Computed values

| formula | space group | case | method | result | measured |
|---|---|---|---|---|---|
| beta-B3Si | - | Si-site Mn (MnSi) (site 1 of 2), 1 in 16 | hybrid DFT (HSE06) | calculated widest gap near the Fermi level 1.218 eV; calculated gap between filled and empty levels 1.218 eV; net spin moment of the cell 3 μB; largest spin moment on one atom 3.570 μB | undoped B3Si (Imma): band gap = 2.0 eV (diffuse reflectance) |
| Ru4Ir5 (100) surface | I4/mmm, No. 139 | 8.1 Å film | DFT (PBEsol) | work function 4.79 eV | - |
| ordered GaTe0.5Se0.5 | P63mc, No. 186 | 2D sheet, 1 layer | DFT (r2SCAN) | electron effective mass 0.17 electron masses | - |
| PbAl2ZrO6 | R3, No. 146 | neutral Zr-on-Pb antisite defect (ZrPb), 70-atom cell, from the pure elements | DFT (PBEsol) | formation energy -1.27 eV | - |